DFT results

Calculations on a (0001) film of Rh2Ni3 (around 10 Å thick, {111} surface in the parent cubic setting, substitutional Cu on the outermost Ni sites) with LDA yield an average DOS within approximately ±0.2 eV of the Fermi level of 1.339 states/eV per atom, a spin polarization ratio near the Fermi energy of -16.15 % and a maximum local spin moment of 0.707 Bohr magnetons.
Calculations on a zinc substitutional on nickel (Zn_Ni) in cubic Cr3Ni (Pm-3n) (on 1 of 8 sublattice sites) with r²SCAN+rVV10 yield an average DOS within approximately ±0.4 eV of the Fermi level of 1.251 states/eV per atom.
With PBEsol, we obtain for a (100) slab of tetragonal LaCu2InGe (P4/nmm) (film 8.5 angstroms in thickness) an average DOS within approximately ±0.2 eV of the Fermi level of 0.701 states/eV per atom.
With HSE06+D3(BJ), we obtain for a bromine substitutional on sulfur (Br_S) (site 2 of 4) in trigonal Hf3SnS4Se4 (P3m1) (on 1 of 12 sublattice sites) a calculated width of the largest electronic gap close to E_F of 1.063 eV and a calculated E_LUMO − E_HOMO of 0.000 eV.
With PET-OMat-S (machine-learned potential), we obtain for a neutral bismuth vacancy defect (Vac_Bi) in orthorhombic Ti6InBi (Amm2) (supercell size: 32 atoms, reference: pure elements) a formation energy of 3.0 eV.
With MACE-MPA-0 (machine-learned potential), we obtain for monoclinic Nb3Co2Rh (Cm) a Γ-point frequency of the computational cell's topmost phonon branch of 224.1 cm⁻¹ and an energy of mixing ΔE_mix (reference states: NbRh and NbCo, both in space group P2/m) of 16.96 meV per atom.
With r²SCAN+rVV10+SOC, we obtain for a sheet of monoclinic TiSn3S2Se6 (Cm) (2L) (remark: doubtful) an E_vac − E_CBM of 5.9 eV.
Calculations on a nitrogen substitutional on sulfur (N_S) (next to 3 Ti) in trigonal TiPtS4 (P-3m1) (on 1 of 16 sublattice sites) with vdW-DF2 (remark: doubtful: it includes the strain energy of another functional's geometry) yield a substitution energy E_sub of 1.3 eV.
With r2SCAN, we obtain for a zinc substitutional on lithium (Zn_Li) in tetragonal NaLiPo (P4/nmm) (on 1 of 8 sublattice sites) a substitution energy E_sub of 2.4 eV.
Calculations on cubic Na2LiRhH6 (Fm-3m) with DD-r²SCANH yield a calculated width of the largest electronic gap close to E_F of 5.131 eV and a calculated E_LUMO − E_HOMO of 5.131 eV.
With HSE06, we obtain for a (100) slab of tetragonal VPt7 (I4/mmm) (film 5.8 angstroms in thickness) (remark: doubtful: it includes the strain energy of another functional's geometry) a surface energy γ of 2.2 J/m^2.
With HSE06, we obtain for a (100) slab of tetragonal KNaLaNbO5 (P4/nmm) (film 8.6 angstroms in thickness) a calculated band gap of 4.1 eV.
With r2SCAN, we obtain for a (100) slab of tetragonal LaInOSe2 (P4/nmm) (film 6.1 angstroms in thickness) an E_vac − E_CBM of 3.3 eV.
Calculations on cubic barium metastannate (Pm-3m) with TASK yield a strong-absorption onset (α = 10 μm⁻¹) of 6.294 eV, a reflectance R at λ = 589 nm of 10.36 %, a RI at 589 nm of 1.949, an extinction coefficient at 589 nm of 0.000, a RI at 193 nm of 2.191 and an extinction coefficient at 193 nm of 0.171. In the lab, it shows a refractive index of 1.92 (single crystal, at 1800 nm, melt-grown).
Calculations on N substituting for O (site 1 of 3) in SrNb2O6 (C2/m) (1 in 18) with r2SCAN yield a calculated width of the largest electronic gap close to E_F of 1.680 eV and a calculated E_LUMO − E_HOMO of 1.188 eV. Experiment gives undoped SrNb2O6 (P21/c) a band gap of 4.18 eV (powder, UV-vis diffuse reflectance absorption edge).
Calculations on monoclinic In2AlGa2P4As (Cm) with LMBJ yield a conduction-band effective mass of 0.16 m_e.
Calculations on a chlorine substitutional on sulfur (Cl_S) in tetragonal Mg2CuInS4 (I-42m) (on 1 of 16 sublattice sites) with MACE-MPA-0 (machine-learned potential) yield a substitution energy E_sub of 0.1 eV.
With HSE06, we obtain for a (100) slab of tetragonal RbLiWO4 (I-4) (film 11.5 angstroms in thickness) a calculated E_g^dir of 6.054 eV.
With rVV10, we obtain for a sheet of monoclinic RhTeBr (C2/m) (3L) an E_vac − E_CBM of 4.7 eV.
Calculations on monoclinic HfSn2S2Te3Se (Cm) with rev-vdW-DF2 yield an enthalpy of formation of -0.6 eV atom⁻¹.
Calculations on a neutral Ti vacancy in Zr2TiNbN4 (P4mm) (32-atom cell, from the pure elements) with PBEsol (remark: doubtful) yield a formation energy of 2.9 eV.
With LDA, we obtain for a tin substitutional on silicon (Sn_Si) in trigonal Co2AlSi2 (P-3m1) (on 1 of 18 sublattice sites) an average DOS within approximately ±0.4 eV of the Fermi level of 0.338 states/eV per atom.
Calculations on Bi substituting for Si (site 4 of 5) in Si4C (C2) (1 in 32) with HSE06 yield a substitution energy E_sub of 2.7 eV.
With r2SCAN, we obtain for Ag substituting for Cd in CdSnPSb (Cc) (10% Ag) a unit-cell parameter a of 8.836 angstrom, a lattice parameter b of 8.831 angstrom, a lattice constant c of 7.425 angstrom, a mean dopant–neighbour distance over the 4 closest atoms of 2.617 angstrom and a lattice volume change on a per-atom basis of -0.698 %.
With r2SCAN, we obtain for the (110) surface of SrMoF6 (Fm-3m) (9.2 Å film) a total magnetic moment per atom of 0.2 μB per atom.
With rMS-RPBEl, we obtain for a tungsten substitutional on silicon (W_Si) (4-fold site) in hexagonal Pt2Si3 (P6_3/mmc) (on 1 of 18 sublattice sites) (remark: doubtful: it includes the strain energy of another functional's geometry) a substitution energy E_sub of 2.6 eV.
With r2SCAN, we obtain for Sc2AlSi2 (P4/mbm) a unit-cell parameter a of 6.578 angstrom, a lattice constant c of 4.013 angstrom, a calculated density of 3.309 g/cm3, an average nearest-neighbor distance of 2.547 angstrom and an Al–neighbour distance averaged over the 4 closest atoms of 2.596 angstrom.
Calculations on the (100) surface of AgSbS2 (P4mm) (5.5 Å film) with HSE06 yield a VBM depth below vacuum of 5.8 eV.
Calculations on a lanthanum substitutional on yttrium (La_Y) (site 3 of 3) in tetragonal Mg4Y5Ag (P4/mmm) (on 1 of 20 sublattice sites) with HSE06 yield an average DOS within approximately ±0.4 eV of the Fermi level of 0.787 states/eV per atom.
Calculations on a (001) slab of monoclinic RhPt2Pd8 (C2/m) (film 17.7 angstroms in thickness) with HSE06 yield an average DOS within approximately ±0.2 eV of the Fermi level of 1.112 states/eV per atom.
Calculations on trigonal ZrNbCAs (P-3m1) with PBEsol yield an average DOS within approximately ±0.4 eV of the Fermi level of 0.222 states/eV per atom.
With PBEsol+U, we obtain for a (100) slab of tetragonal Li3UO4 (I4/mmm) (film 6.7 angstroms in thickness) a surface energy γ of 0.7 J/m^2.